| Crystal | Space group | Case | Theory | Remark | Result | measured |
|---|---|---|---|---|---|---|
| TiNiSi2 | Pmmm | Hf substituting for Ti, 1 in 8 | DFT (r2SCAN) | - | electronic density of states near the Fermi level (within about 0.4 eV) 0.462 states/eV per atom | - |
| bct Sn | I4/mmm | - | PET-OMAD-S (machine-learned potential) | - | elastic constant C$_{44}$ 18.79 GPa; polycrystalline Poisson's ratio ν (Hill average) 0.428; polycrystalline P-wave velocity 2.901 km/s; shear sound speed (polycrystalline) 1.028 km/s; Debye temperature from elastic constants 117.0 K | Sn (I41/amd): Poisson's ratio 0.36, longitudinal speed of sound 3.3 km/s (isotropic), transverse speed of sound 1.67 km/s (298 K), Debye temperature 200 K (compiled low-temperature limit) |
| Hg$_{5}$Se$_{2}$Te$_{3}$ (100) | C2, monoclinic | 5.1 Å thick film | DFT (PBE) | doubtful: the cells may differ in a second way, such as a distortion that only some of them made, so their differences needn't come from the stated change | calculated E$_{g}$^dir 1.597 eV | - |
| cadmium scandium indium oxide CdScInO$_{4}$ | R3m, rhombohedral | neutral V$_{\mathrm{Cd}}$ center, cell size N$_{atoms}$ = 28 | PW91 | - | calculated maximum gap around the Fermi energy 1.331 eV; calculated energy gap between occupied and unoccupied states 0.000 eV | - |
| hafnium zirconium silicide HfZrSi$_{2}$ | P2$_{1}$/m, monoclinic | (010)-oriented surface, 3.8 Å thick film | DFT (PBE) | - | electronic density of states near the Fermi level (within about 0.2 eV) 0.628 states/eV per atom | - |
| rutile-type ZrO$_{2}$ | P4$_{2}$/mnm, tetragonal | La$_{\mathrm{Zr}}$ center, substitution level 1/8 | r2SCAN+D3(BJ)-ATM | - | ΔE$_{sub}$ 3.69 eV | - |
| hafnium molybdenum arsenide HfMoAs$_{2}$ | Imm2, orthorhombic | neutral O$_{\mathrm{i}}$ center, cell size N$_{atoms}$ = 36 | DFT (PBE) | - | electronic density of states near the Fermi level (within about 0.4 eV) 0.279 states/eV per atom | - |
| cubic AlSb (110) | - | 17.5 Å thick film | HSEsol | - | ionization energy 5.32 eV | ionisation energy 5.22 eV ((110) face) |
| zinc-blende MgSe | F-43m | - | PBE0 | - | calculated maximum gap around the Fermi energy 4.311 eV; calculated energy gap between occupied and unoccupied states 4.311 eV | band gap 4.05 eV (zinc blende, 300 K) |
| GeTe | - | sheet | DFT (LDA) | - | ionization energy 4.26 eV | - |
| cobalt silicide CoSi$_{2}$ | R$\bar{3}$m, rhombohedral | with -2.25% equibiaxial strain applied parallel to (111) | DFT (PBEsol) | - | electronic density of states near the Fermi level (within about 0.4 eV) 0.341 states/eV per atom | - |
| Mo2WVS8 | Pmm2, orthorhombic | - | r2SCAN+D3(BJ) | - | E$_{f}$ -1.03 eV/atom | - |
| orthorhombic MgGeN$_{2}$ (100) | Pna2$_{1}$, orthorhombic | 8.3 Å thick film | DFT (LDA) | - | ionization energy 4.96 eV | - |
| ZrSi2-type HfGe$_{2}$ (010) | - | 14.7 Å thick film | DFT (PBEsol) | - | work function 4.29 eV | - |
| IrCo2Ni | Pmmm | (110) surface, 6.3 Å film | revPBE | not the ground state | work function 5.00 eV | - |
| rubidium indium sulfide RbInS$_{2}$ | I$\bar{4}$2d, tetragonal | (110)-oriented surface, 10.4 Å thick film | DFT (LDA) | - | ionization energy 5.33 eV | - |
| Ti$_{4}$PdPt$_{3}$Sn$_{2}$Si$_{2}$ | Cmm2, orthorhombic | - | PBE0 | doubtful: it includes the strain energy of another functional's geometry | excess enthalpy over a mechanical mixture of P$\bar{4}$3m Ti$_{4}$PdPt$_{3}$Sn$_{4}$ and P$\bar{4}$3m Ti$_{4}$PdPt$_{3}$Si$_{4}$ 27.04 meV atom⁻¹ | - |
| intermetallic CoNi$_{3}$Al$_{4}$ | Im$\bar{3}$m, cubic | - | DFT (PBEsol) | - | electronic density of states near the Fermi level (within about 0.4 eV) 0.528 states/eV per atom; spin polarisation near the Fermi level -9.89 %; maximum spin magnetic moment on a single atom 0.520 μB | - |
| Al$_{2}$PAs | R3m, rhombohedral | Sn$_{\mathrm{Al}}$ center (next to 1 As and 3 P), substitution level 1/14 | PET-OMat-S+D3(BJ) (machine-learned potential) | - | ΔE$_{sub}$ 1.28 eV | - |
| Ga$_{2}$SeS | - | freestanding sheet | hybrid DFT (HSE06) | doubtful | ionization energy 6.03 eV | - |
| sodium hydride NaH | I4/mmm, tetragonal | neutral H$_{\mathrm{i}}$ center, (001)-oriented, in-plane biaxial strain of +1%, supercell size 32 atoms | DFT (PBEsol) | - | total spin moment m$_{s}$ of the cell 1 μB; maximum spin magnetic moment on a single atom 0.028 μB | - |
| zirconium nitride ZrN | P6$_{3}$/mmc, hexagonal | (10$\bar{1}$0)-oriented surface, 11.0 Å thick film | DFT (r2SCAN) | - | work function 4.02 eV | ZrN (Fm-3m): work function 3.9 eV |
| copper oxide Cu$_{2}$O | Pn$\bar{3}$m, cubic | (111)-oriented surface, 5.0 Å thick film | DFT (PBEsol) | - | electron affinity (EA) 4.57 eV | Cu2O (cuprite, Pn-3m): electron affinity 3.1 eV (300 K, approximate) |
| SnGeS$_{2}$ | Pmc2$_{1}$, orthorhombic | freestanding sheet, number of layers: 3 | HSE06@PBE | doubtful | ionization energy 5.19 eV | - |